At the mBEEF level, KLi2SbSe4 (I-42m) shows a mean electron mass of 0.67 m_e.
At the r2SCAN+rVV10 level, Lu2CrO6 (I-42m) shows a theoretical smallest direct gap of 2.581 eV.
At the PBEsol level, HgBe7S5Se3 (P3m1) shows an elastic Debye temperature of 448.2 K.
According to PET-OMat-S (machine-learned potential), YAu2Ge2 (I4/mmm) (at 6 GPa) (remark: without LO-TO splitting) has a top optical phonon of 305 cm-1.
At the PBEsol level, Ta3TiCN3 (P4mm) shows a bulk modulus of 336 GPa.
Experiment gives K2LiAlF6 (Fm-3m) a volume of 12.06 Å³/atom (diffraction). At the PBEsol level, cubic K2LiAlF6 (Fm-3m) shows a volume of 12.0 Å³/atom.
According to HSE06+D3(BJ), Hf2TiSe4S2 (P-1) has an energy of mixing from Hf2TiSe6 and Hf2TiS6 in the R-3 structure of 3.088 meV/atom.
At the r2SCAN level, Mg3Zn5S5Te3 (P3m1) shows a lattice constant a of 4.083 Å, a lattice constant c of 26.77 Å, a density of 4.052 g/cm³ and a mean distance to the nearest neighbour of 2.455 Å.
According to HSE06, KAlH2 (Cmcm) has a volume of 19.5 Å³/atom.
At the PBEsol level, Al3PAs2 (P3m1) shows an energy of formation of -0.47 eV/atom.
According to LDA, AuCdCuZn (F-43m) has a volume of 14.7 Å³/atom.
At the RPA@r2SCAN level, TaWV2Ge2 (P4mm) shows an energy of formation of -0.21 eV/atom.
Measurements on unstrained SiO2 (phase not stated) find a static permittivity of 3.9. At the PBEsol level, coesite (SiO2) (C2/c) (+2.4% (100) biaxial strain) shows a static permittivity of 5.3.
When Al0.2Ga0.8Sb (alloy, F-43m) is measured, the band gap is 0.94 eV (300 K, cast ingot, p-type 8.6e17 to 2.8e18 cm-3, optical). According to HSE06, Ga4AlSb5 (Imm2) has a theoretical smallest direct gap of 0.994 eV and a hole mass (harmonic mean over directions) of 0.107 m_e.
According to vdW-DF, CaAuGaAl2 (I4mm) has a density of states within about 0.2 eV of the Fermi level of 0.343 states/eV per atom.
According to r2SCAN, Heusler TiPd2Sn (Fm-3m) has a lowest optical phonon at the zone centre (negative if imaginary) of 88.02 cm⁻¹.